First-principles data

Calculations on sodium manganese trifluoride (NaMnF₃) in Pnma with r2SCAN+U yield a largest atomic moment of 4.25 μB, a magnetisation of 0.00 T and a lead of parallel spins over the best other order of -22 meV per magnetic atom.

With r²SCAN, we obtain for ZnNiMg₂GeSi in Pmm2 a volume of 16.1 Å³ per atom.

Calculations on Mg₆GeAsN₂ in Fm-3m with r²SCAN yield a density of 3.54 g/cm³, an energy above competing phases of 83 meV/atom, a cohesive energy of 3.33 eV/atom and a states at Fermi level of 0.53 per eV per atom.

With r²SCAN, we obtain for FeNi₂S₂ in C2 a volume of 13.8 Å³ per atom.

With PBEsol, with HSE06's band energies, we obtain for Zn2AuAlSe4 in I-42m (carriers: electrons) an acoustic phonons' share of the electrons' resistance, to the nearest 5% of 5 % and an electrons' density-of-states mass on HSE06's bands of 0.13 mₑ.

Calculations on silica (SiO₂) in R32 with r²SCAN yield a hydrostatic piezoelectric coefficient of 0.0 pC/N, a largest piezoelectric shear coefficient of 1.8 pC/N and a largest coupling of a shear thickness vibration of 0.2 %.

With r²SCAN, we obtain for Zn5GeAs2S4 in P-4m2 a bulk modulus of 75 GPa.

With r²SCAN, we obtain for Co₂₀Ta₃B₆ in Fm-3m a magnetic moment of 0.79 μB per atom.

With revTPSS, we obtain for ordered Ga₀.₂Al₀.₈ in P-3m1 a magnetic moment of 0.00 μB per atom.

Calculations on TaScB₄ in Pbam with r²SCAN yield a highest vibration at Γ, without the longitudinal shift of 967 cm⁻¹, a lowest optical vibration of 108 cm⁻¹ and a root-mean-square frequency of the vibrations of 513 cm⁻¹.

Calculations on lithium vanadium disulfide (LiVS₂) in C2/m with HSE yield a calculated band gap of 1.75 eV.

With spin-polarised G0W0@r2SCAN (with PBEsol+U's spin-orbit coupling added), we obtain for ScCuO₃ in Pnma (start: r²SCAN) a band gap by G0W0 from r2SCAN with spin-orbit coupling of 1.55 eV, a splitting of the conduction edge between the spins by G0W0 from r2SCAN with spin-orbit coupling of 0.00 eV and a margin from the conduction edge up to the lowest empty d level by G0W0 from r2SCAN with spin-orbit coupling of 0.00 eV.

With r²SCAN, we obtain for AlIr₂ReY₄CaH₂₄ in P3m1 a shear modulus of 31 GPa and a Young's modulus of 80 GPa.

With r²SCAN, we obtain for BiLiGeS₄ in P4/nnc an electronic permittivity by r2SCAN of 7.06.

Calculations on In₄AsSe₃ in Pm-3m with r²SCAN yield a magnetic moment of 0.00 μB per atom.

Calculations on β′-molybdenum trioxide in P2₁/c with r2SCAN+U yield a volume of 13.4 Å³ per atom. As measured, MoO3 (P21/c) has a volume of 13.34 Å³/atom (diffraction).